Computed values

NbSnS4, 2D sheet
functional: r2SCAN
remark: doubtful
E_vac − EF: 5.61 eV

ordered NiP0.5As0.5 [P-6m2, no. 187], +3% (0001) biaxial strain
functional: PBEsol
theoretical band-gap energy: 0.00 eV

WSSe [R3m, no. 160]
functional: LDA
atomic volume: 18.1 A^3/atom

rock-salt TaC [Fm-3m], -3% uniaxial strain along [111]
functional: LAK
theoretical band-gap energy: 0.00 eV

CdMn5Se6 [C2/m, no. 12]
functional: PBE
remark: not the ground state; doubtful
ΔHf: -0.31 eV atom⁻¹

AuSbTe2O8 [P2, no. 3]
functional: PBEsol
Te-site bond length averaged over the 6 nearest neighbours: 1.969 Å

CdZnS2 [P3m1], +1% biaxial strain in the (0001) plane
functional: PBEsol
hole eff. mass (directional harmonic avg.): 0.395 m_0
elastic strain energy: 1.299 meV per atom
mean biaxial stress (tension positive): 1.119 GPa

Cu2ScAlO4 [P2/m]
functional: MACE-MPA-0 (machine-learned potential)
lowest zone-centre optic mode frequency (negative when imaginary): 91.28 cm-1

L10 NiCu, ε_biax = +4.5% in the (100) plane, all other strains zero
functional: EAM (force field)
remark: without LO-TO splitting
highest optical phonon frequency at Γ: 218 cm-1

rock-salt lanthanum bismuthide
functional: MS2
density of states N(E) averaged over approximately EF ± 0.2 eV: 0.146 states/eV per atom

rock-salt VC [Fm-3m]
functional: LDA
density of states N(E) averaged over approximately EF ± 0.2 eV: 0.545 states/eV per atom
mean carrier speed at the Fermi energy: 4.798 10⁵ m/s

Nb4TaC2N3 [P-6m2, no. 187]
functional: MACE-MPA-0 (machine-learned potential)
G_Hill: 123.3 GPa
VRH Young's modulus: 330.3 GPa
c11: 540.3 GPa
c12: 253.9 GPa
c13: 214.1 GPa
c33: 637.1 GPa

ordered Si0.5Ge0.5O2 [Cmmm, no. 65]
functional: PBE
theoretical band-gap energy: 3.38 eV

Pb3Mn2Ge4O14 [P321, no. 150]
functional: r2SCAN
total magnetic moment per atom: 0.35 μB/atom

ordered Si0.625Ge0.375 [P-43m, no. 215], ε_biax = +2.4% in the (111) plane, all other strains zero
functional: PBE
theoretical band-gap energy: 0.40 eV

nickel monosilicide (NiSi) [Pmmn, no. 59]
functional: MACE-MPA-0 (machine-learned potential)
remark: doubtful: it relaxed to a cell whose proportions differ from the given one's by over 8%; without LO-TO splitting
highest optical phonon frequency at Γ: 346 cm-1
measured: NiSi (Pnma): highest zone-centre phonon 398 cm⁻¹ (film, Raman scattering at room temperature)